Simulation summary

Within r2SCAN meta-GGA, Ba₃Sr₃P₃ICl₂ (Cm) (remark: doubtful: two programs disagree under PBEsol) is found to have a harmonic mean of the directional hole effective masses of 2.457 mₑ. WC-type NbN was studied in DFT (PBEsol) (remark: doubtful), where its c-axis Drude plasma frequency equals 1.404 eV. As measured, NbN (Fm-3m) has a plasma energy of 10.6 eV (film, ellipsometry). scandium indium gallium nitride (ScIn₂Ga₂N₅) (R3m) was studied in DFT (PBEsol) (remark: without LO-TO splitting), where its highest optical phonon frequency at Γ equals 684 1/cm. rutile GeO₂ (P4₂/mnm) was studied in rigid-ion Morse (force field), where its atomic volume equals 9.4 Å3/atom. In experiments on it, the volume is 9.26 Å³/atom (diffraction). Cu₂ZnSiSe₄ (Pmn2₁) was studied in TM (remark: doubtful: it includes the strain energy of another functional's geometry), where its formation energy from the elements equals -0.31 eV atom⁻¹. BaSe (P63/mmc) was studied in mBJ, where its theoretical smallest direct gap equals 3.054 eV. As measured, BaSe (phase not stated) has a smallest direct gap of 3.66 eV (2 K, at X). Within SevenNet-0 (machine-learned potential), Ba2Co2Zn (R-3m) (remark: doubtful: it relaxed to a cell whose proportions differ from the given one's by over 8%) is found to have a formation energy from the elements of -0.05 eV atom⁻¹. LuScCu₂O₂Te₂ (P4mm) was studied in MACE-MPA-0 (machine-learned potential), where its elastic stiffness coefficient c11 equals 124.9 GPa, its elastic stiffness coefficient c12 equals 30.32 GPa, its elastic stiffness coefficient c13 equals 38.79 GPa, its elastic stiffness coefficient c33 equals 89.31 GPa and its elastic stiffness coefficient c44 equals -1.60 GPa. intermetallic LaZnAl (Imma) was studied in DFT (PBEsol), where its formation energy from the elements equals -0.42 eV atom⁻¹. HfZrSe₃Te (P3m1) was studied in r2SCAN+rVV10 (remark: without LO-TO splitting), where its highest optical phonon frequency at Γ equals 255 1/cm. Hg2Zn4S5Se (R3m) (-1% biaxial strain in the (0001) plane) was studied in HSE06 hybrid DFT, where its strain perpendicular to the (0001) plane equals 0.694 %. YGe₂TaO₈ (I-4m2) was studied in HSE06+BSE, where its E_B of the lowest-lying direct exciton equals 0.788 eV, its lowest bright exciton energy equals 4.756 eV and its RI at 589 nm (incl. excitons) equals 2.137. CdSnGeZnO₄ (Pm) was studied in MACE-MPA-0 (machine-learned potential), where its formation energy from the elements equals -1.29 eV atom⁻¹. Within r2SCAN+SOC, intermetallic HfPb₂ (Cmcm) is found to have a theoretical energy band gap of 0.00 eV. TeSe (C2) was studied in DFT (PBEsol), where its K_0 equals 32 GPa. Within HSE06 hybrid DFT, intermetallic LiRuPdIn (F-43m) is found to have an atomic volume of 15.0 Å3/atom. Ba₂CaZn₃O₃S₃ (R3) ((0001)-plane biaxial strain: -1.5%) was studied in r2SCAN meta-GGA, where its static ε_r equals 11.1. intermetallic Fe₂Pt₃Ni (C2/m) was studied in PET-OMat-S (machine-learned potential), where its atomic volume equals 13.8 Å3/atom. Within r2SCAN meta-GGA, hafnium vanadium nickel germanide (HfVNi₂Ge₄) (P4mm) is found to have a formation energy from the elements of -0.35 eV atom⁻¹. intermetallic Ti₃Ru₄Ir (R-3m) was studied in DFT (PBEsol), where its D(E) averaged from about 0.2 eV below to about 0.2 eV above E_F equals 0.789 states/eV per atom, its Voigt–Reuss–Hill shear modulus equals 81.23 GPa, its Young's modulus (Voigt–Reuss–Hill average) equals 220.1 GPa, its elastic stiffness coefficient c11 equals 377.6 GPa, its elastic stiffness coefficient c12 equals 231.8 GPa and its elastic stiffness coefficient c13 equals 163.7 GPa. Within r2SCAN meta-GGA, Mn4STe3 (R3m) (on the lattice of Zn4STe3) is found to have a magnetization M of 2.48 μB per atom. Within DFT (PBEsol), HfSn₂SiO₈ (I-4m2) is found to have a formation energy from the elements of -2.26 eV atom⁻¹. Within rev-vdW-DF2, intermetallic Ag₄Zn₂InGa (Cmmm) (remark: doubtful: it includes the strain energy of another functional's geometry) is found to have a formation energy from the elements of 0.02 eV atom⁻¹. Within PBEsol on HSE06 bands + spin-orbit coupling, Mg₂SeTe (R3m) ((0001)-plane biaxial strain: -1.2%) is found to have a directionally averaged electron mobility at room temperature of 331.9 cm²/Vs, a μ_n (∥ strain plane, avg., 300 K) of 318.2 cm²/Vs, a 300 K electron mobility, perpendicular to the plane of strain of 359.3 cm²/Vs, a direction-averaged hole drift mobility at room temperature of 39.02 cm²/Vs, a μ_h (strain-plane average, 300 K) of 57.54 cm²/Vs and an out-of-plane hole mobility at room temperature (normal to the strain plane) of 1.978 cm²/Vs.